Simulation summary

When In2Mg2S5 (space group P-3m1) is calculated with HSE06 hybrid DFT, the theoretical minimum direct energy gap is 2.15 eV.

When BiO9Sb3 (space group P2_1/m) is calculated with HSE06 hybrid DFT, the theoretical minimum direct energy gap is 3.84 eV, the density is 7.25 g cm⁻³ and the energy above the convex hull of competing phases is -3 meV atom⁻¹.

When Rb4SnS4 (space group P-43n) is calculated with HSE06 hybrid DFT, the theoretical minimum direct energy gap is 3.59 eV, the theoretical electronic band gap Eg with SOC included is 3.58 eV, the density is 3.12 g cm⁻³ and the energy above the convex hull of competing phases is -43 meV atom⁻¹.

When ScAl3N4 (space group Amm2) is calculated with HSE06 hybrid DFT, the theoretical minimum direct energy gap is 4.38 eV.

We ran HSE06 hybrid DFT on Ca3MoO6 (space group P2_1/c) and found that its theoretical minimum direct energy gap is 4.12 eV, its density is 4.06 g cm⁻³ and its energy above the convex hull of competing phases is 21 meV atom⁻¹.

When hübnerite (manganese tungstate) is calculated with HSE06 hybrid DFT, the theoretical minimum direct energy gap is 3.18 eV.

When Cu2S2Se2SnZn (space group Pmn2_1) is calculated with HSE06 hybrid DFT, the theoretical minimum direct energy gap is 1.05 eV.

When Cu2MgS3SeSi (space group Cm) is calculated with HSE06 hybrid DFT, the theoretical minimum direct energy gap is 2.68 eV, the theoretical electronic band gap Eg with SOC included is 2.67 eV, the density is 3.74 g cm⁻³ and the energy above the convex hull of competing phases is 7 meV atom⁻¹.

We ran HSE06 hybrid DFT on wurtz-stannite Ag2GeHgS4 and found that its theoretical minimum direct energy gap is 1.32 eV.

As measured, BaS3 (P-421m) has an optical gap of 2.6 eV (give or take 0.1, at room temperature, from a Tauc plot of transmittance, on a polycrystalline film). When barium trisulfide (BaS3) (space group Aea2) is calculated with HSE06 hybrid DFT, the theoretical minimum direct energy gap is 2.11 eV.

Experiment gives CuInSe2 (I-42d) a band gap of 1.05 eV (chalcopyrite) and a band gap of 1.04 eV (chalcopyrite, single crystal, 300 K, spectroscopic ellipsometry). We ran HSE06 hybrid DFT on α-copper indium diselenide and found that its theoretical minimum direct energy gap is 0.75 eV and its theoretical electronic band gap Eg with SOC included is 0.67 eV.

When In2P4SnZn (space group I-42m) is calculated with r2SCAN meta-GGA, the theoretical minimum direct energy gap is 1.08 eV.

When Ruddlesden-Popper Ba2SnO4 (space group I4/mmm) is calculated with HSE06 hybrid DFT, the theoretical minimum direct energy gap is 4.72 eV and the theoretical electronic band gap Eg with SOC included is 4.37 eV.

When O4PbZr (space group I4_1/a) is calculated with r2SCAN meta-GGA, the theoretical minimum direct energy gap is 2.05 eV and the theoretical electronic band gap Eg with SOC included is 2.07 eV.

When RbAgHfTe3 (space group P21/m) is calculated with HSE06 hybrid DFT, the theoretical minimum direct energy gap is 0.85 eV.

When kesterite Ag2Se4SiZn is calculated with HSE06 hybrid DFT, the theoretical minimum direct energy gap is 1.97 eV, the theoretical electronic band gap Eg with SOC included is 1.92 eV, the density is 5.32 g cm⁻³ and the energy above the convex hull of competing phases is -4 meV atom⁻¹.